Simulation summary

| formula | symmetry | case | experiment | functional | result |
|---|---|---|---|---|---|
| diaspore-type gallium oxyhydroxide | - | start: r²SCAN | GaO(OH) (Pnma): band gap = 4.9 eV (nanostructure, UV-vis absorption) | G0W0 from r2SCAN | minimum direct gap from r²SCAN-based G₀W₀ 6.36 eV; offset of the smallest direct gap above the band gap in G0W0 starting from r2SCAN 0.03 eV |
| InLaO4Sr | Pmc2_1, #26 | - | - | DFT-r2SCAN | magnetic moment 0.00 μB/atom |
| α-Mn-type Re24Ti5 | - | - | - | DFT-r2SCAN | ρ 17.70 g/cm³; signed distance to the hull of all other phases (positive above) -45 meV atom⁻¹; E_coh 7.31 eV atom⁻¹; DOS at EF 0.87 per eV per atom |
| Ba3N2O12Si6 | P-3, #147 | - | - | DFT-r2SCAN | separation between the self-trapped electron level and the bottom of the conduction band 2.66 eV; energy gain on self-trapping of an excess electron 0.18 eV; electron self-trapping energy at a metal or metalloid site 0.18 eV |
| Al4Pr3Si6 | P-3m1, #164 | (10-12) face | - | DFT-r2SCAN | specific surface energy 0.84 J/m2 |
| Bi3ClMn2O6 | P2/c, #13 | - | - | r2SCAN+U+rVV10 | formation energy from the elements -1.57 eV atom⁻¹ |
| Nb3Se4 | P6_3/m, #176 | - | - | r2SCAN+rVV10 | formation energy from the elements -1.03 eV atom⁻¹ |
| AlGa2N3 | Imm2, #44 | - | - | DFT-r2SCAN | ρ 5.21 g/cm³; signed distance to the hull of all other phases (positive above) 12 meV atom⁻¹; E_coh 4.89 eV atom⁻¹ |
| AsBeGeP | Cc, #9 | - | - | DD-r2SCANH with spin-orbit coupling | DD-r2SCANH minimum direct gap minus fundamental gap 0.41 eV |
| AlU2 | P6/mmm, #191 | (11-20) face | - | DFT-r2SCAN | specific surface energy 1.34 J/m2 |
| AlGePd5 | P4/mmm, #123 | - | - | DFT-r2SCAN | formation energy from the elements -0.59 eV atom⁻¹ |
| BiIn4Te3 | I4/mmm, #139 | C in an interstitial position | - | r2SCAN+rVV10 | binding energy of an extra carbon atom to the host lattice -3.36 eV; relaxation volume of one C interstitial 9.2 Å³; M_tot(host cell + one C atom) − M_tot(host cell) 0.00 μB |